First-principles data

r2SCAN gives a Ti$_3$CN$_2$(0 0 1) slab (I4/mmm) (12.7 Å thin film) an electronic DOS in a window of about ±0.2 eV centered on the Fermi energy of 0.351 states/eV per atom.

PBE+D3(BJ) predicts that ZrSnSe4 (P2/m) has a cell volume per atom of 25 Å^3/atom.

PET-MAD-S 1.6 (machine-learned potential) gives a Li$_4$MgHg$_2$Ge(11-20) slab (R3m) (6.8 Å thin film) a surface energy of 0.7 J/m^2.

LDA predicts that YScAl$_2$N$_4$ (Pmm2) has a conduction-band effective mass of 0.33 m₀.

PET-OMat-S (machine-learned potential) predicts that N replacing C in 2H-SiC (P6$_3$mc) (1-in-18 replacement) has a ΔE$_{sub}$ of -1.1 eV.

r2SCAN predicts that N substituting for O (site 2 of 3) in Cs2Al2As2O7 (C2) (1 in 14) has a net spin magnetization integrated over the cell of 1 μ_B and a largest local magnetic moment (spin contribution) of 0.565 μ_B.

PBEsol predicts that Ba₂KAsBr₂ (Amm2, orthorhombic) has a computed largest E$_g$ near the Fermi energy of 1.043 eV and a computed energy of the lowest unoccupied state relative to the highest occupied state of 1.043 eV.

SevenNet-l3i5 (machine-learned potential) predicts that a neutral S-site vacancy (next to 3 Ti) in TiSnS$_4$ (P-3m1) (24-site supercell, all Δμ = 0 relative to the elemental phases) (remark: doubtful: it includes the strain energy of another functional's geometry) has a formation energy E$_f$ of 1.8 eV.

PBEsol predicts that V$_2$HfTa$_2$C$_5$ (Immm) has a lattice parameter a of 3.083 Å, a unit-cell edge length b of 4.381 Å, a cell parameter along the c axis of 15.34 Å, a mass density of 11.26 g/cm3, an average nearest-neighbor distance of 2.129 Å and a minimum atomic pair distance r$_{min}$ of 2.080 Å.

PBEsol predicts that cubic diamond (C) has a cell volume per atom of 6 Å^3/atom. In the lab, it shows a volume of 5.67 Å³/atom (293 K, diffraction).

PBE0 predicts that Mg3PAs (Pmm2) has a computed band-gap energy of 2.6 eV.

PBEsol predicts that a (11-20) film of CdHgS2 (about 8 Å thick, with Se for the outermost S) has a VBM depth below vacuum of 5.7 eV.